[r2SCAN] SrAgSi in P-6m2, No. 187: volume per atom = 25.1 Å³/atom
[r²SCAN+D4] Ti2MoSbTe6 in P-3m1, No. 164: volume per atom = 27.9 Å³/atom
[r2SCAN] CdTa2O6 in P4_2/mnm, No. 136: volume per atom = 12.4 Å³/atom
[r²SCAN+U] Rb2CoCl6 in Fm-3m, No. 225: volume per atom = 26.2 Å³/atom
[r²SCAN+rVV10] RbCrCl3 in P2_1/c, No. 14: volume per atom = 25.6 Å³/atom
[r²SCAN+D4] TaXeF7 in P2_1, No. 4: volume per atom = 19.2 Å³/atom
[r²SCAN+rVV10] Cs5Fe2O6 in C2/m, No. 12: volume per atom = 23.6 Å³/atom
[r²SCAN+D4] (S2F3)(AsF6) in P1: volume per atom = 14.5 Å³/atom
[r²SCAN+U] Cs2AgCeI6 in Fm-3m, No. 225: volume per atom = 46.4 Å³/atom
[PBE] EuW2B6 in Immm, No. 71: volume per atom = 10.6 Å³/atom
[r2SCAN] NpReB4 in Cmmm, No. 65: volume per atom = 10.4 Å³/atom
[r2SCAN] CaRhIn2 in Cmcm, No. 63: volume per atom = 22.2 Å³/atom
[r2SCAN] (H3O)HSO4 in P-1, No. 2: volume per atom = 9.8 Å³/atom [lab value: (H3O)HSO4 (P21/c): volume = 9.63 Å³/atom (160 K, diffraction)]
[r2SCAN] antiperovskite Lu3AlC: volume per atom = 21.0 Å³/atom
[r²SCAN+rVV10] beta-TiBr3: volume per atom = 28.2 Å³/atom [lab value: TiBr3 (R-3): volume = 28.21 Å³/atom (diffraction)]
[optB86b-vdW] AgSnP2Se6 in C2, No. 5: volume per atom = 25.3 Å³/atom
[r2SCAN] K2Ba2Pt3 in I2_13, No. 199: volume per atom = 30.7 Å³/atom
[r²SCAN+rVV10] CsScI3 in P63/mmc: volume per atom = 39.9 Å³/atom
[PBE] YbTe in P6_3/mmc, No. 194: volume per atom = 31.6 Å³/atom [lab value: YbTe (Fm-3m): volume = 32.31 Å³/atom (diffraction)]
[r²SCAN+rVV10] LiAs2F7 in Cm, No. 8: volume per atom = 14.1 Å³/atom
[r²SCAN+rVV10] Rb2LiCoBr6 in P-3m1, No. 164: volume per atom = 28.0 Å³/atom
[r²SCAN+U] NiMn2Cl6 in Pnnm, No. 58: volume per atom = 21.4 Å³/atom
[PBE] Li3MnF5 in Cc: volume per atom = 11.6 Å³/atom
[PBE] U2ZrB4H2 in R-3m, No. 166: volume per atom = 10.5 Å³/atom